DFT results

compound	space group	system	expt.	method	remark	result
InGa2N2As	P3m1, #156	neutral N-on-As antisite (site 1 of 2), 48-atom supercell, referenced to the pure elements	-	PET-OMat-S (machine-learned potential)	-	formation energy -0.68 eV
vanadium monosulfide (VS)	Pnma, #62	(1 1 0)-oriented surface, film thickness 8.3 Å	-	DFT-LDA	-	mean density of states in a window of roughly ±0.2 eV centred on EF 0.829 states/eV per atom
Ag2TeI4(1 0 0) surface	I4/m, #87	film thickness 16.0 Å	-	WC	-	ionisation energy 5.91 eV
lanthanum gold aluminum germanide (La2AuAl6Ge4)	R-3m, #166	(10-11)-oriented surface, film thickness 11.0 Å	-	PET-OMAD-S (machine-learned potential)	-	γ_surf 0.99 J m-2
Ni2AlP	P21/c	(010) surface, 10.9 Å film	-	r2SCAN+rVV10	-	mean density of states in a window of roughly ±0.2 eV centred on EF 0.403 states/eV per atom
Hf2TeSe	Pc	-	-	GGA-PBEsol	-	heat of formation -0.93 eV atom⁻¹
Hf5Zr3N8O4	Imm2	-	-	MS-B86bl	doubtful: it includes the strain energy of another functional's geometry	mixing energy relative to Hf2N2O and Zr2N2O in the I4/mmm structure 0.758 meV per atom
orthorhombic cesium lead trichloride	Pnma, #62	neutral Kr in an interstitial position, 40-atom supercell, referenced to the pure elements	-	AM05	doubtful: it includes the strain energy of another functional's geometry	formation energy 0.95 eV
radium scandium platinum oxide (Ra2ScPtO6)	Fm-3m, #225	-	-	v2-sregTM	-	mean density of states in a window of roughly ±0.4 eV centred on EF 0.560 states/eV per atom
francium arsenide (Fr3As)	P6_3/mmc, #194	(0001)-oriented surface, film thickness 5.7 Å	-	HISS	doubtful: it includes the strain energy of another functional's geometry	γ_surf 0.14 J m-2
Ga2AsSb	P21	neutral Sb vacancy, 32-atom cell	-	HSE	-	mean density of states in a window of roughly ±0.4 eV centred on EF 0.321 states/eV per atom
intermetallic Co2PtNi4(1 0 0) surface	Imm2, #44	film thickness 6.3 Å	-	BEEF-vdW	doubtful: it includes the strain energy of another functional's geometry	γ_surf 2.16 J m-2
Ti3Ir2NiGa3	P-62m	(10-10) surface, 12.3 Å film	-	r²SCAN	-	γ_surf 2.51 J m-2
SiO2	P1	-	volume 14.74 Å³/atom (diffraction)	WC	-	V/N 17.0 Å^3/atom
Zn4S3Se	Cm, #8	neutral vacancy on the S sublattice (site 5 of 6), 32-atom simulation cell	-	DD-r2SCANH	-	calculated largest eigenvalue gap in the neighborhood of the Fermi level 2.654 eV; calculated electronic gap between occupied and empty levels 2.654 eV
anticotunnite lithia	-	Ag substitutional on Li (3-fold site), 1 out of 32	undoped Li2O (Fm-3m): band gap 8.0 eV	DD-r2SCANH	-	calculated largest eigenvalue gap in the neighborhood of the Fermi level 7.476 eV; calculated electronic gap between occupied and empty levels 7.476 eV